Calculated properties

With r2SCAN, we obtain for a helium interstitial defect (He(i)) in Zr2Si [#140] a binding energy for single-He insertion of -2.32 eV, a lattice volume expansion due to a single helium interstitial of 4.6 Å3 and a M_tot(host cell + one He atom) − M_tot(host cell) of 0.00 μ_B. Calculations on CaCuO2 [#123] with r2SCAN+rVV10 yield a K0 of 141 GPa. As measured, CaCuO2 (P4/mmm) has a bulk modulus of 96 GPa. With r2SCAN+rVV10, we obtain for Lu2IrAg [#225] a formation energy of -0.70 eV atom⁻¹. With r2SCAN+rVV10, we obtain for ordered AuIn0.5Ga0.5 [#11] a formation energy of -0.23 eV atom⁻¹. Calculations on NiIn24As7Se48 [P1] with r2SCAN+rVV10 yield a volume per atom of 27.1 Å^3/atom. With HSEsol, we obtain for NiIn15Te8S16 [#8] a calculated band gap of 0.98 eV. Calculations on ZrMnGe [P-62m] with PBEsol yield a shear modulus G of 68 GPa and an elastic modulus of 174 GPa. With r2SCAN, we obtain for W3Be2B2 [#71] a volume per atom of 10.1 Å^3/atom.